Relaxed structures from a DFT study of Pd on Y's site in Y3Al5O12 (Ia-3d)

They can include metastable forms and reference structures, such as a clean host or a free molecule. Learned potentials proposed many of the starting structures, and made any amorphous part.

A periodic cell (Al40O96PdY23, charge +2, atomic moments summing to 0.9 μB), relaxed in r2SCAN:
160
Lattice="0 0 -12.0104 0 12.0104 0 12.0104 0 0" pbc="T T T"
Al 9 1.506 -11.997
Al 2.993 4.483 -11.983
Al -0.001 6.027 -12.006
Al 6.001 6.001 -12.007
Al 9.011 7.516 -12.009
O 5.356 1.771 -11.605
O 6.607 4.212 -11.629
O 0.617 7.816 -11.619
O 11.411 10.247 -11.645
O 1.791 11.622 -11.594
O 7.778 0.373 -11.396
O 4.212 5.617 -11.376
O 10.227 6.386 -11.398
O 9.641 2.622 -10.781
O 8.421 8.653 -10.787
O 3.594 9.373 -10.788
O 2.384 3.334 -10.749
Al 6.012 2.988 -10.509
Y 0.001 3.054 -10.545
Y 6.009 9.008 -10.519
Al 0.028 9.065 -10.51
O 11.823 0.615 -10.159
O 0.365 5.395 -10.222
O 6.362 6.622 -10.209
O 5.587 11.422 -10.21
O 8.644 4.799 -9.606
O 2.62 7.218 -9.59
O 9.411 10.824 -9.621
O 3.126 1.106 -9.503
O 7.229 2.402 -9.372
O 4.772 3.543 -9.375
O 10.835 8.433 -9.373
O 1.246 9.686 -9.343
Al 10.518 0.041 -9.052
Al 4.456 0.007 -9.002
Y 7.493 0.013 -9.014
Al 3.026 3.017 -8.988
Al 9.006 3.014 -9.009
Al 1.485 6.002 -9.002
Y 4.504 5.996 -9.009
Al 7.51 6.019 -9.003
Y 10.505 6.031 -9.014
Al 2.984 8.983 -9.019
Al 9.027 9.028 -9.012
Pd 1.323 0.326 -8.706
O 10.814 3.623 -8.651
O 4.777 8.439 -8.635
O 7.23 9.633 -8.645
O 1.176 2.313 -8.525
O 9.4 1.23 -8.415
O 2.586 4.751 -8.41
O 8.647 7.242 -8.404
O 3.424 10.733 -8.312
O 5.593 0.626 -7.804
O 6.369 5.397 -7.8
O 0.366 6.62 -7.788
O 11.717 11.542 -7.819
Y 6.021 3.02 -7.496
Y 0.033 8.975 -7.5
Al 6.017 9.021 -7.514
Al 11.914 3.029 -7.439
O 3.604 2.644 -7.226
O 8.414 3.376 -7.217
O 2.388 8.631 -7.208
O 9.649 9.421 -7.234
O 1.811 0.39 -6.676
O 10.225 5.64 -6.609
O 4.212 6.368 -6.63
O 7.77 11.654 -6.621
O 0.592 4.223 -6.365
O 6.603 7.805 -6.381
O 5.37 10.242 -6.403
O 11.384 1.789 -6.336
Al 5.988 0.014 -6.006
Al 3.044 1.527 -5.999
Y 8.978 1.517 -5.983
Y 3.003 4.51 -5.977
Al 9.004 4.517 -5.997
Al 6.003 6.01 -6.003
Al 12.004 6.015 -5.993
Al 3.003 7.493 -6.003
Y 9.012 7.515 -6.005
Al 8.987 10.519 -6.017
Al 11.974 0.023 -5.946
Y 2.978 10.474 -5.938
O 0.585 10.256 -5.654
O 6.589 1.794 -5.637
O 5.393 4.223 -5.633
O 11.41 7.804 -5.638
O 4.194 0.354 -5.395
O 7.788 5.651 -5.407
O 1.787 6.367 -5.397
O 10.214 11.648 -5.429
O 2.39 2.624 -4.793
O 9.606 3.384 -4.782
O 3.612 8.626 -4.791
O 8.395 9.387 -4.8
Al 5.995 3.011 -4.493
Y 11.999 3.029 -4.474
Y 6.009 9.003 -4.495
Al 12.002 9.023 -4.505
O 0.395 0.606 -4.235
O 11.638 5.409 -4.21
O 5.63 6.61 -4.218
O 6.365 11.407 -4.225
O 8.63 1.219 -3.617
O 3.367 4.78 -3.607
O 9.376 7.229 -3.612
O 2.63 10.786 -3.612
O 4.778 2.396 -3.368
O 7.212 3.609 -3.363
O 1.211 8.409 -3.387
O 10.786 9.628 -3.38
Al 7.497 0.007 -3.004
Y 10.494 0.005 -3.001
Al 2.996 3 -2.991
Al 8.996 3.011 -2.994
Y 1.5 6.005 -2.994
Al 4.503 5.994 -3
Y 7.504 6.008 -2.998
Al 10.505 6.018 -2.993
Al 3.005 8.989 -2.997
Al 9.007 9.012 -3.004
Al 1.504 12.001 -3.002
Y 4.505 12.005 -2.984
O 10.786 2.389 -2.632
O 1.206 3.609 -2.63
O 7.22 8.41 -2.635
O 4.79 9.605 -2.637
O 2.624 1.209 -2.393
O 9.377 4.797 -2.389
O 3.367 7.205 -2.399
O 8.64 10.812 -2.392
O 6.374 0.616 -1.783
O 5.631 5.395 -1.779
O 11.646 6.622 -1.778
O 0.335 11.401 -1.831
Y 5.989 3.001 -1.493
Al 11.994 3.009 -1.504
Y 0.004 9.006 -1.506
Al 6.002 9.005 -1.498
O 8.402 2.634 -1.204
O 3.586 3.361 -1.199
O 9.615 8.646 -1.218
O 2.409 9.347 -1.231
O 1.783 5.624 -0.579
O 7.79 6.38 -0.59
O 4.237 11.629 -0.621
O 10.25 0.381 -0.53
O 0.586 1.802 -0.368
O 11.397 4.226 -0.368
O 5.392 7.788 -0.365
O 6.608 10.22 -0.36
Y 2.951 1.459 -0.026
Y 9.001 4.514 -0.002
Y 3.005 7.494 -0.01
Al 3.021 10.488 -0.03
Y 9.009 10.512 -0.007
Al 0.055 11.989 -0.044
Al 5.994 12.009 -0.001

A periodic cell (Al20O48PdY11, charge +1), relaxed in r2SCAN with forces of up to 0.15 eV/Å left:
80
Lattice="6.0052 6.0052 -6.0052 6.0052 6.0052 6.0052 6.0052 -6.0052 -6.0052" pbc="T T T"
O 11.81 0.695 -10.077
Al 10.572 -0.011 -9.001
Al 9.019 2.996 -8.979
O 13.239 2.654 -8.614
O 9.412 1.188 -8.387
Al 11.992 3.047 -7.485
O 8.397 3.376 -7.173
O 7.784 -0.39 -6.621
O 11.429 1.765 -6.401
O 6.641 -4.229 -6.337
O 12.576 4.236 -6.315
Al 9.022 -1.508 -6.038
Y 9 1.48 -6.013
Y 15.013 4.509 -5.989
Al 11.987 6.002 -5.976
Al 9.008 4.474 -5.923
Al 6.02 5.997 -5.943
O 6.57 1.75 -5.681
O 10.268 -0.386 -5.501
O 13.787 6.374 -5.375
O 7.769 5.579 -5.175
O 8.449 -2.615 -4.791
O 14.402 2.612 -4.826
O 9.641 3.331 -4.757
Y 6.046 -2.965 -4.459
Al 5.989 2.938 -4.51
Y 12.014 2.979 -4.495
O 12.421 0.564 -4.254
O 6.361 -0.594 -4.221
O 11.602 5.394 -4.192
O 8.697 1.131 -3.649
O 15.416 4.797 -3.612
O 9.217 7.145 -3.582
O 4.758 2.354 -3.388
O 7.237 3.331 -3.382
O 13.235 8.406 -3.355
Al 8.969 -2.924 -2.974
Y 4.489 -0.01 -2.997
Al 7.508 -0.009 -2.998
Y 10.536 -0.007 -2.995
Al 8.974 2.906 -3.019
Pd 7.61 5.99 -2.997
Al 10.472 5.994 -2.997
Y 13.519 5.998 -2.993
O 4.758 -2.375 -2.604
O 10.793 2.395 -2.613
O 13.237 3.587 -2.639
O 2.625 1.211 -2.386
O 9.22 4.842 -2.413
O 8.696 -1.15 -2.346
O 5.799 5.29 -1.914
O 6.362 0.574 -1.774
O 11.6 6.599 -1.803
Y 6.045 2.945 -1.535
Al 12.029 2.981 -1.487
Y 12.016 9.01 -1.495
O 8.448 2.595 -1.201
O 3.628 3.362 -1.233
O 9.642 8.662 -1.237
O 7.772 6.411 -0.818
O 4.151 -0.357 -0.559
O 10.269 0.368 -0.49
O 11.384 4.21 -0.393
Al 6.019 5.993 -0.052
Al 9.009 7.518 -0.071
Y 2.977 1.522 -0.018
Al 9.021 1.487 0.046
Y 8.986 4.466 0.03
Al 11.989 5.991 -0.02
O 6.639 4.209 0.345
O 5.376 1.776 0.406
O 11.432 10.225 0.411
O 10.159 6.346 0.571
O 9.634 2.623 1.247
Al 6.019 3.006 1.5
O 8.63 4.772 2.399
O 4.783 3.59 2.627
Al 7.521 5.995 3.009
Al 9.019 8.991 2.988
O 6.415 5.42 4.268

A periodic cell (Al20O48PdY11, charge +3), relaxed in r2SCAN with forces of up to 0.30 eV/Å left:
80
Lattice="6.0052 6.0052 -6.0052 6.0052 6.0052 6.0052 6.0052 -6.0052 -6.0052" pbc="T T T"
O 11.825 0.611 -10.177
Al 10.528 0.013 -9.074
Al 9.01 -2.98 -8.974
O 13.166 2.426 -8.551
O 9.393 1.196 -8.443
Al 11.902 3.044 -7.458
O 8.432 3.316 -7.241
O 7.773 -0.405 -6.622
O 6.614 -4.209 -6.379
O 11.378 1.785 -6.355
O 12.607 4.21 -6.353
Al 8.994 -1.535 -6.002
Al 11.972 0.006 -5.972
Y 8.991 1.467 -6.033
Al 9.006 4.462 -6.011
Y 14.981 4.528 -6.033
Al 11.989 5.987 -5.997
O 6.598 1.749 -5.703
O 7.781 5.599 -5.611
O 10.219 -0.394 -5.413
O 13.776 6.373 -5.401
O 8.387 -2.67 -4.775
O 14.483 2.641 -4.791
Al 5.575 2.753 -4.779
O 9.556 3.337 -4.739
Y 6.012 -2.978 -4.539
Y 12.062 2.983 -4.504
O 12.423 0.597 -4.267
O 6.35 -0.621 -4.236
O 11.569 5.4 -4.22
O 8.592 1.222 -3.61
O 15.422 4.784 -3.627
O 9.111 7.138 -3.49
O 13.234 8.397 -3.41
O 4.876 2.414 -3.285
Al 9.007 -2.975 -3
Y 4.493 -0.057 -2.951
Y 10.517 -0.066 -3.037
Al 7.479 -0.018 -3.016
Al 9.197 2.817 -2.982
Al 10.438 6.033 -3.043
Y 13.496 5.994 -3.018
Al 15.017 8.978 -3.017
O 7.93 4.574 -2.852
O 4.776 -2.394 -2.663
Pd 7.319 6.446 -2.668
O 10.878 2.311 -2.643
O 13.242 3.619 -2.645
O 8.62 -1.226 -2.419
O 2.648 1.219 -2.411
O 9.362 4.659 -2.355
O 6.377 0.6 -1.781
O 5.72 5.53 -1.829
O 11.571 6.584 -1.82
Y 12.075 9.041 -1.585
Y 6.051 2.921 -1.451
Al 12.046 2.996 -1.507
O 8.422 2.588 -1.262
O 3.646 3.381 -1.218
O 9.627 8.66 -1.237
O 7.827 6.4 -0.689
O 4.237 -0.418 -0.611
O 10.253 0.351 -0.557
O 11.34 4.213 -0.424
Al 0.056 -0.026 -0.04
Y 2.937 1.439 -0.028
Al 9.012 1.472 -0.003
Al 11.996 5.963 -0.045
Al 9.028 7.537 -0.036
Y 8.99 4.476 0.079
O 6.606 4.219 0.333
O 11.379 10.203 0.347
O 5.37 1.779 0.367
O 10.23 6.438 0.625
O 9.628 2.608 1.199
Al 6.006 2.994 1.477
O 8.633 4.774 2.376
O 4.771 3.55 2.6
Al 7.518 6.007 2.988
O 6.337 5.376 4.146

A periodic cell (Al40O96PdY23, charge -3), relaxed in r2SCAN:
160
Lattice="0 0 -12.0104 0 12.0104 0 12.0104 0 0" pbc="T T T"
Al 6.005 0.006 -12.001
Y 9.024 4.49 -11.999
Al 0.007 5.987 -12.004
Y 2.998 7.496 -12
Y 9.018 10.509 -12.006
Y 2.938 1.438 -11.861
O 1.714 11.545 -11.764
O 5.461 1.796 -11.665
O 0.596 7.784 -11.685
O 11.354 10.19 -11.674
O 6.613 4.22 -11.643
O 7.806 0.356 -11.407
O 4.231 5.638 -11.444
O 10.218 6.373 -11.411
O 9.562 2.647 -10.806
O 2.41 3.428 -10.785
O 8.392 8.632 -10.806
O 3.63 9.376 -10.825
Y 0.084 2.848 -10.461
Al 5.989 3.008 -10.499
Y 5.991 9.029 -10.507
Al 12.005 8.993 -10.535
O 11.414 0.632 -10.393
O 0.386 5.444 -10.226
O 6.394 6.608 -10.234
O 5.634 11.409 -10.218
O 3.688 1.442 -9.625
O 8.64 4.791 -9.616
O 2.677 7.205 -9.649
O 9.372 10.782 -9.604
Pd 1.644 0.349 -9.53
O 7.207 2.394 -9.369
O 4.843 3.737 -9.365
O 10.774 8.401 -9.399
O 1.227 9.437 -9.411
Al 4.447 0.007 -8.992
Y 7.509 0 -9.01
Al 9.014 2.99 -9.018
Al 3.03 3.054 -8.99
Al 1.525 6.023 -9.011
Y 4.522 6.036 -8.998
Al 7.517 6.006 -9.011
Y 10.534 5.996 -9.019
Al 9.01 9.01 -9.015
Al 2.989 9.052 -9.02
Al 10.575 11.993 -9.016
O 1.272 2.674 -8.567
O 10.778 3.603 -8.639
O 4.809 8.372 -8.646
O 7.215 9.608 -8.646
O 9.385 1.208 -8.413
O 2.693 4.864 -8.357
O 8.646 7.217 -8.408
O 3.503 10.709 -8.332
O 5.652 0.586 -7.776
O 6.402 5.426 -7.774
O 0.375 6.589 -7.794
O 11.535 11.349 -7.718
Y 0.028 9.107 -7.559
Y 5.994 2.992 -7.513
Al 12.005 3.054 -7.485
Al 6 9.015 -7.511
O 3.656 2.669 -7.183
O 8.4 3.374 -7.225
O 2.391 8.62 -7.222
O 9.58 9.358 -7.222
O 10.218 5.635 -6.615
O 4.236 6.394 -6.577
O 7.806 11.645 -6.608
O 1.785 0.396 -6.426
O 11.387 1.816 -6.38
O 6.617 7.799 -6.376
O 5.443 10.219 -6.353
O 0.589 4.249 -6.324
Al 0.023 0.012 -6.055
Y 2.98 10.558 -6.099
Al 6.011 0.002 -6.008
Al 3.013 1.524 -5.988
Y 9.027 1.497 -6.033
Y 3.006 4.52 -6.004
Al 9.005 4.504 -6.013
Al 0.002 6.027 -6.01
Al 6.017 6.013 -6.004
Al 3.007 7.526 -6
Y 9.018 7.511 -6.022
Al 9.02 10.511 -6.014
O 11.398 7.797 -5.663
O 6.627 1.795 -5.633
O 5.42 4.228 -5.628
O 0.614 10.222 -5.62
O 4.246 0.39 -5.396
O 7.8 5.638 -5.394
O 1.795 6.391 -5.389
O 10.211 11.646 -5.374
O 2.409 2.674 -4.78
O 9.602 3.376 -4.795
O 3.62 8.66 -4.798
O 8.402 9.375 -4.799
Y 0.008 2.99 -4.501
Al 6.014 3.003 -4.503
Al -0.001 8.998 -4.527
Y 6.001 9.02 -4.511
O 0.33 0.644 -4.207
O 11.637 5.424 -4.216
O 5.649 6.611 -4.215
O 6.374 11.406 -4.216
O 8.622 1.224 -3.609
O 3.379 4.788 -3.596
O 9.369 7.213 -3.613
O 2.63 10.793 -3.585
O 4.799 2.4 -3.374
O 7.222 3.617 -3.371
O 1.211 8.388 -3.392
O 10.779 9.573 -3.396
Al 1.477 -0.001 -3.021
Y 4.484 0.008 -2.997
Al 7.501 0 -3.006
Al 2.998 2.991 -2.985
Al 9.003 3.002 -3.005
Y 1.503 6.003 -3.005
Al 4.512 6 -3.009
Y 7.509 6.001 -3.003
Al 10.506 6.008 -3.004
Al 3.007 9.006 -3.028
Al 9.002 9.002 -3.014
Y 10.494 12.001 -3.041
O 10.783 2.432 -2.64
O 1.208 3.626 -2.632
O 7.22 8.393 -2.638
O 4.802 9.613 -2.636
O 2.62 1.213 -2.443
O 9.374 4.794 -2.4
O 3.381 7.212 -2.427
O 8.619 10.776 -2.422
O 0.293 11.354 -1.88
O 6.378 0.603 -1.792
O 5.644 5.398 -1.795
O 11.638 6.595 -1.79
Y 5.992 2.99 -1.491
Al 11.999 3.021 -1.498
Y 0.003 9.012 -1.52
Al 6.014 9.009 -1.504
O 2.426 9.311 -1.253
O 8.403 2.634 -1.221
O 3.608 3.344 -1.212
O 9.598 8.626 -1.228
O 10.179 0.359 -0.705
O 1.797 5.63 -0.625
O 7.795 6.369 -0.616
O 4.244 11.633 -0.6
O 0.591 1.776 -0.432
O 5.415 7.793 -0.376
O 6.619 10.221 -0.374
O 11.408 4.211 -0.343
Al 3.018 10.476 -0.061
Al 11.973 11.998 -0.051
Al 9.016 1.492 -0.007
Al 3.015 4.494 -0.02
Al 6.012 6.001 -0.001
Al 9.004 7.502 -0.004

A periodic cell (Al40O96PdY23, charge -3), relaxed in r2SCAN:
160
Lattice="0 0 -12.0104 0 12.0104 0 12.0104 0 0" pbc="T T T"
Al 6.002 0.008 -11.998
Y 9.024 4.491 -11.997
Al 0.006 5.986 -12
Y 2.996 7.498 -11.998
Y 9.019 10.511 -12.002
Y 2.926 1.443 -11.855
O 5.457 1.796 -11.658
O 0.595 7.782 -11.682
O 11.356 10.188 -11.674
O 1.725 11.554 -11.73
O 6.612 4.221 -11.641
O 7.806 0.357 -11.404
O 4.231 5.639 -11.441
O 10.217 6.374 -11.407
O 9.557 2.65 -10.804
O 2.411 3.431 -10.783
O 8.389 8.632 -10.803
O 3.628 9.379 -10.825
Y 0.077 2.847 -10.451
Al 5.994 3.008 -10.499
Y 5.989 9.031 -10.505
Al 12.002 8.991 -10.532
O 11.373 0.624 -10.416
O 0.385 5.445 -10.222
O 6.392 6.609 -10.232
O 5.632 11.41 -10.215
O 3.642 1.408 -9.632
O 8.637 4.792 -9.612
O 2.676 7.207 -9.649
O 9.366 10.779 -9.599
Pd 1.503 0.44 -9.448
O 7.208 2.396 -9.365
O 4.838 3.719 -9.365
O 10.771 8.399 -9.397
O 1.222 9.431 -9.406
Al 4.446 0.006 -8.988
Y 7.507 0 -9.009
Al 9.011 2.99 -9.016
Al 3.035 3.052 -8.991
Al 1.526 6.022 -9.007
Y 4.521 6.039 -8.997
Al 7.514 6.006 -9.008
Y 10.533 5.997 -9.016
Al 9.006 9.008 -9.011
Al 2.985 9.054 -9.02
Al 10.568 11.991 -9.014
O 1.278 2.722 -8.552
O 10.773 3.602 -8.634
O 4.806 8.374 -8.644
O 7.211 9.608 -8.643
O 9.382 1.208 -8.408
O 2.703 4.873 -8.353
O 8.643 7.217 -8.405
O 3.488 10.716 -8.342
O 5.647 0.59 -7.776
O 6.397 5.424 -7.773
O 0.374 6.588 -7.791
O 11.525 11.345 -7.713
Y 0.026 9.104 -7.556
Y 5.995 2.994 -7.508
Al 11.998 3.063 -7.477
Al 5.996 9.014 -7.509
O 3.658 2.666 -7.185
O 8.396 3.375 -7.221
O 2.391 8.621 -7.22
O 9.576 9.357 -7.218
O 10.214 5.635 -6.611
O 4.236 6.396 -6.572
O 7.803 11.646 -6.606
O 1.781 0.398 -6.428
O 11.386 1.817 -6.376
O 6.614 7.8 -6.372
O 5.437 10.221 -6.354
O 0.582 4.253 -6.313
Al 0.019 0.013 -6.052
Y 2.977 10.559 -6.101
Al 6.008 0.004 -6.005
Al 3.011 1.524 -5.988
Y 9.025 1.497 -6.028
Y 3.002 4.521 -6.006
Al 9.002 4.504 -6.008
Al -0.001 6.029 -6.005
Al 6.014 6.014 -6
Al 3.006 7.527 -5.996
Y 9.015 7.511 -6.019
Al 9.018 10.512 -6.011
O 11.396 7.798 -5.66
O 6.625 1.796 -5.63
O 5.418 4.228 -5.625
O 0.612 10.223 -5.618
O 4.243 0.39 -5.396
O 7.797 5.639 -5.391
O 1.794 6.392 -5.386
O 10.208 11.647 -5.371
O 2.408 2.674 -4.78
O 9.6 3.376 -4.791
O 3.618 8.663 -4.796
O 8.4 9.376 -4.796
Y 0.007 2.99 -4.495
Al 6.012 3.004 -4.5
Y 5.998 9.022 -4.508
Al 12.008 8.999 -4.524
O 0.328 0.642 -4.204
O 11.634 5.426 -4.211
O 5.647 6.612 -4.211
O 6.371 11.408 -4.214
O 8.622 1.224 -3.606
O 3.377 4.789 -3.594
O 9.367 7.214 -3.61
O 2.629 10.793 -3.584
O 4.797 2.4 -3.371
O 7.22 3.616 -3.367
O 1.209 8.388 -3.39
O 10.778 9.575 -3.393
Al 1.477 -0.001 -3.019
Y 4.481 0.009 -2.994
Al 7.499 0.001 -3.003
Al 2.997 2.992 -2.983
Al 9.003 3.002 -3
Y 1.502 6.003 -3.002
Al 4.51 6.001 -3.006
Y 7.507 6.002 -3
Al 10.504 6.009 -2.999
Al 3.004 9.008 -3.026
Al 9 9.003 -3.011
Y 10.493 12 -3.036
O 10.783 2.434 -2.636
O 1.207 3.625 -2.628
O 7.217 8.394 -2.636
O 4.799 9.615 -2.632
O 2.618 1.214 -2.442
O 9.372 4.795 -2.396
O 3.379 7.214 -2.425
O 8.616 10.776 -2.421
O 0.3 11.355 -1.87
O 6.376 0.605 -1.79
O 5.641 5.398 -1.792
O 11.636 6.596 -1.786
Y 5.99 2.989 -1.488
Al 11.999 3.021 -1.493
Y 0.001 9.008 -1.518
Al 6.012 9.011 -1.502
O 2.421 9.316 -1.251
O 8.402 2.633 -1.218
O 3.606 3.342 -1.209
O 9.596 8.627 -1.225
O 10.176 0.357 -0.716
O 1.797 5.631 -0.623
O 7.793 6.37 -0.614
O 4.241 11.637 -0.599
O 0.592 1.775 -0.428
O 5.413 7.794 -0.374
O 6.617 10.224 -0.372
O 11.408 4.211 -0.34
Al 3.016 10.48 -0.06
Al 9.019 1.491 -0.005
Al 3.015 4.495 -0.018
Al 6.011 6.003 0
Al 9.002 7.503 -0.001
Al 11.979 11.994 -0.05

A periodic cell (Al20O48PdY11, charge -3), relaxed in r2SCAN with forces of up to 0.19 eV/Å left:
80
Lattice="6.0052 6.0052 -6.0052 6.0052 6.0052 6.0052 6.0052 -6.0052 -6.0052" pbc="T T T"
O 11.446 0.689 -10.358
Al 9.009 -2.988 -8.988
Al 10.584 0.015 -9.004
O 13.256 2.63 -8.61
O 9.382 1.234 -8.427
Al 12.012 3.041 -7.492
O 8.41 3.349 -7.23
O 7.813 -0.356 -6.624
O 6.62 -4.202 -6.405
O 11.387 1.822 -6.368
O 12.61 4.24 -6.333
Al 6.01 -5.993 -5.993
Al 9.027 -1.494 -6.018
Al 6.007 -0.006 -6.006
Al 12.003 0.012 -5.999
Y 9.018 1.502 -6.011
Al 9.008 4.506 -6.029
Y 15.028 4.537 -6
O 6.603 1.788 -5.674
O 7.77 5.624 -5.604
O 13.818 6.387 -5.384
O 10.203 -0.355 -5.345
O 8.395 -2.587 -4.792
O 14.419 2.691 -4.777
O 9.631 3.38 -4.812
Y 6.038 -3.087 -4.469
Al 6.006 2.986 -4.515
Y 11.994 3.023 -4.486
O 6.383 -0.558 -4.213
O 12.343 0.642 -4.183
O 11.638 5.441 -4.222
O 9.589 7.379 -3.688
O 8.673 1.199 -3.631
O 15.388 4.801 -3.579
O 4.774 2.411 -3.379
O 7.25 3.397 -3.401
O 13.205 8.401 -3.368
Y 4.503 0.014 -3.001
Al 7.526 0.011 -3.002
Y 10.509 0.014 -2.993
Al 9.011 3.017 -3.003
Al 10.434 6.018 -3.002
Y 13.512 6.02 -3
Pd 7.515 6.023 -2.912
O 4.777 -2.388 -2.624
O 10.816 2.358 -2.631
O 13.206 3.636 -2.634
O 8.672 -1.177 -2.37
O 2.626 1.226 -2.43
O 9.591 4.651 -2.327
O 6.384 0.578 -1.791
O 11.634 6.596 -1.784
O 5.418 5.337 -1.634
Al 11.992 3.029 -1.494
Y 6.041 3.118 -1.536
Y 12.001 9.019 -1.51
O 8.397 2.612 -1.212
O 3.557 3.328 -1.197
O 9.629 8.653 -1.191
O 4.234 -0.366 -0.605
O 10.209 0.383 -0.647
O 7.759 6.42 -0.363
O 11.455 4.214 -0.311
Y 8.974 4.556 -0.1
Al 6.007 0.032 0
Al 9.028 1.52 0.016
Al 9.01 7.533 0.034
Y 2.974 1.479 0.096
O 5.451 1.818 0.31
O 6.616 4.228 0.407
O 11.389 10.214 0.371
O 10.242 6.397 0.605
O 9.565 2.705 1.199
Al 5.985 2.999 1.498
O 8.631 4.805 2.436
O 4.811 3.671 2.639
Al 3.008 3.009 3.004
Al 9.008 3.016 2.986
Al 7.491 6.018 3.006
O 6.346 5.39 4.198

A periodic cell (Al20O48PdY11, charge -2, atomic moments summing to 1 μB), relaxed in r2SCAN with forces of up to 0.16 eV/Å left:
80
Lattice="6.0052 6.0052 -6.0052 6.0052 6.0052 6.0052 6.0052 -6.0052 -6.0052" pbc="T T T"
O 11.632 0.641 -10.228
Al 9.001 -2.993 -8.983
Al 10.566 0.004 -8.977
Al 15.004 3.004 -8.993
O 13.242 2.609 -8.607
O 9.385 1.224 -8.412
Al 12.008 3.04 -7.483
O 8.41 3.346 -7.223
O 7.8 -0.358 -6.613
O 6.605 -4.195 -6.371
O 11.385 1.82 -6.36
O 12.606 4.24 -6.324
Al 9.016 -1.492 -6.006
Al 12.012 0.015 -6.003
Y 9.007 1.503 -5.992
Al 9.019 4.502 -6.033
Y 15.019 4.526 -5.989
Al 6.015 6.012 -5.985
O 6.592 1.782 -5.661
O 7.782 5.627 -5.606
O 10.21 -0.357 -5.361
O 13.804 6.388 -5.378
O 8.392 -2.59 -4.784
O 14.409 2.681 -4.767
O 9.614 3.388 -4.793
Y 6.036 -3.039 -4.458
Al 5.985 2.97 -4.503
Y 11.998 3.019 -4.476
O 6.38 -0.576 -4.204
O 12.34 0.645 -4.173
O 11.623 5.426 -4.199
O 9.497 7.338 -3.665
O 8.672 1.201 -3.616
O 15.39 4.807 -3.58
O 4.759 2.401 -3.364
O 7.223 3.388 -3.377
O 13.21 8.399 -3.359
Pd 7.494 5.875 -3.14
Al 3.004 -2.996 -3.001
Y 4.498 0.013 -2.988
Al 7.52 0.012 -2.991
Y 10.504 0.01 -2.988
Al 8.991 3.023 -2.993
Al 10.441 6.034 -2.996
Y 13.504 6.017 -2.989
O 4.772 -2.379 -2.61
O 10.785 2.428 -2.611
O 13.213 3.628 -2.617
O 8.671 -1.173 -2.355
O 2.618 1.221 -2.404
O 9.373 4.785 -2.362
O 6.382 0.594 -1.78
O 11.622 6.6 -1.777
O 5.51 5.343 -1.67
Al 11.998 3.029 -1.476
Y 6.017 3.075 -1.511
Y 11.998 9.019 -1.498
O 8.402 2.634 -1.19
O 3.571 3.345 -1.194
O 9.623 8.649 -1.183
O 4.24 -0.365 -0.599
O 10.227 0.389 -0.57
O 7.766 6.406 -0.397
O 11.413 4.23 -0.332
Al 6.004 0.024 0.014
Al 9.014 1.524 0.029
Y 8.97 4.554 -0.036
Al 11.999 6.005 0.007
Al 9.001 7.527 0.039
Y 2.983 1.488 0.077
O 5.428 1.808 0.343
O 6.614 4.222 0.412
O 11.397 10.217 0.389
O 10.233 6.397 0.627
O 9.596 2.67 1.229
Al 5.989 3 1.511
O 8.624 4.802 2.429
O 4.797 3.648 2.645
Al 7.486 6.016 3.016
O 6.334 5.393 4.206

A periodic cell (Al20O48PdY11, charge -2, atomic moments summing to 1 μB), relaxed in r2SCAN with forces of up to 0.24 eV/Å left:
80
Lattice="6.0052 6.0052 -6.0052 6.0052 6.0052 6.0052 6.0052 -6.0052 -6.0052" pbc="T T T"
O 11.559 0.687 -10.321
Al 10.6 0.017 -9.028
O 13.243 2.659 -8.616
O 9.412 1.214 -8.418
Al 12.008 3.056 -7.488
O 8.423 3.338 -7.23
O 7.822 -0.369 -6.621
O 6.636 -4.202 -6.404
O 11.417 1.805 -6.381
O 12.619 4.24 -6.328
Al 9.036 -1.509 -6.021
Al 6.025 -0.008 -6.007
Y 9.034 1.497 -6.004
Al 9.024 4.492 -6.03
Y 15.038 4.523 -6.008
Al 6.034 6.011 -5.992
O 6.621 1.776 -5.674
O 7.793 5.619 -5.598
O 10.252 -0.375 -5.422
O 13.821 6.383 -5.383
O 8.431 -2.618 -4.799
O 14.433 2.675 -4.776
O 9.645 3.374 -4.804
Y 6.04 -3.056 -4.476
Al 6.024 2.977 -4.518
Y 12.018 3.004 -4.492
O 6.404 -0.578 -4.214
O 12.37 0.623 -4.202
O 11.638 5.434 -4.209
O 8.691 1.186 -3.635
O 15.418 4.803 -3.588
O 9.367 7.227 -3.621
O 4.792 2.398 -3.384
O 7.258 3.404 -3.392
O 13.235 8.397 -3.374
Al 3.016 -2.999 -3.013
Y 4.524 0.002 -3.002
Al 7.54 0.003 -2.998
Y 10.526 -0.001 -3.004
Al 3.024 3.013 -2.991
Al 9.019 3.009 -3.002
Al 10.452 5.988 -2.992
Y 13.528 6.01 -3.005
Al 9.003 8.997 -2.997
Pd 7.528 6.091 -2.872
O 4.773 -2.381 -2.621
O 10.826 2.36 -2.634
O 13.234 3.629 -2.632
O 8.695 -1.181 -2.373
O 2.641 1.22 -2.42
O 9.527 4.673 -2.322
O 6.4 0.588 -1.784
O 5.653 5.373 -1.768
O 11.638 6.599 -1.795
Y 6.061 3.047 -1.534
Al 12.013 3.021 -1.5
Y 12.015 9.008 -1.51
O 8.414 2.601 -1.205
O 3.618 3.355 -1.219
O 9.636 8.639 -1.198
O 4.247 -0.376 -0.608
O 10.235 0.375 -0.62
O 7.81 6.4 -0.399
O 11.454 4.216 -0.332
Y 9.012 4.523 -0.063
Al 6.015 0.014 0.009
Y 2.982 1.472 0.046
Al 9.038 1.506 0.017
Al 6.044 6.01 -0.009
Al 9.04 7.526 0.04
O 5.42 1.789 0.349
O 6.625 4.209 0.384
O 11.412 10.211 0.372
O 10.263 6.384 0.616
O 9.605 2.67 1.211
Al 6.014 2.988 1.492
O 8.644 4.797 2.417
O 4.8 3.583 2.625
Al 7.509 6.009 3.002
O 6.358 5.378 4.186
